C5H7BClNO2 (Pc): calculated and measured properties

Volume: experiment: 10.64 Å³/atom (293 K, diffraction); 10.33 Å³/atom (90 K, diffraction) | calculated: r²SCAN+rVV10 9.98 Å³/atom